crystal; space group; case; functional; remark; calculated band gap [eV]; lab value
KHgF3; Pm-3m; -; r2SCAN; -; 1.08; -
C5H4Br2OS2; C2/c; -; optB88-vdW; -; 2.49; -
CdCu2GeSe2Te2; P1, No. 1; ordering with P1 symmetry, 50% of pairs unlike; HSE06; -; 0.00; -
NpIr2Si2; P4/nmm; +2.25% uniaxial strain along [001]; HSE06; not the ground state; 0.00; -
CuCd2ScTe4; Aem2; -; B3PW91; -; 2.23; -
PbLa2ZrO6; R32; -; optB86b-vdW; -; 1.81; -
In6AsP5; P31m, No. 157; +4.5% [11-20]/[1-100] shear strain; HSE06; -; 1.14; -
Al2In2PAs3; Cmm2, No. 35; ε_biax = -1.5% in the (001) plane; HSE03; -; 1.57; -
MgZnHg2Te4; I-42m; -; HSE06; -; 1.14; -
Zr3TiPt4Pd8; I4/mmm; -; LDA; -; 0.00; -
A-type Gd2O3; -; ε_biax = +1.6% in the (11-20) plane; PBE0; doubtful: the k-points may have missed a band edge, or a crossing of bands; 6.27; unstrained Gd2O3 (Ia-3): band gap = 5.3 eV (approximate)
Li2RbBrCl2; Immm, No. 71; under uniaxial strain of -0.8% in the [010] direction; N12-SX; -; 6.16; -
hexagonal diamond Si; -; -; mBJ; -; 1.12; band gap = 1.2 eV (4-layer polytype, optical transmission)
ZnSnPbSe3; I4mm, No. 107; under 4 GPa pressure; BLYP; -; 0.00; -
ErP; P63/mmc; -; HSE06; -; 0.00; -
Al4Cu2AgIr; P3m1, No. 156; -; optB88-vdW; -; 0.00; -
Ge2SeTe; P4/mmm, No. 123; -; WC; -; 0.00; -
Pt6TiHf3; Amm2, No. 38; ε_biax = +1% in the (001) plane; PBEsol; -; 0.00; -
Fe6GaTl; P4/mmm; +1.5% biaxial strain in the (001) plane; PBEsol; -; 0.00; -
PtCoFe; Pnma, No. 62; -; PBEsol+DMFT; -; 0.00; -
TiSnTe4; P2/m, No. 10; -; GAM; -; 0.00; -
Na2InBiI6; R3; -0.5% biaxial strain in the (0001) plane; B3PW91; -; 2.64; -
Pt3Si; C2/m, No. 12; ε_biax = -0.75% in the (001) plane; r2SCAN; -; 0.00; -
TaLaMg2O6; C2/m, No. 12; -; M06; -; 5.36; -
Sn2Ca3BaSb4; C2, No. 5; under 1 GPa pressure; HSE06; -; 0.00; -
As2Se3; C2/m; +2% uniaxial strain along [010], other dimensions held; HSE06+D3; -; 0.96; unstrained As2Se3 (amorphous): optical gap = 1.76 eV (300 K, liquid quenched)
Ga5NiCoRu3; P4mm, No. 99; under 8 GPa pressure; HSE06; -; 0.00; -
HfAg2BaSe4; I222, No. 23; -; PBEsol; -; 0.62; -
Al3Cu10Ni; P3m1, No. 156; under 4 GPa pressure; LDA; -; 0.00; -
Ru3W; Pm-3m, No. 221; -; HSE06; -; 0.00; -
Sn5STe4; R-3m, No. 166; ε_biax = +1% in the (10-10) plane; HSE06; -; 0.00; -
SnGe4Se5; C2/m; +1% uniaxial strain along [100]; r2SCAN; -; 0.00; -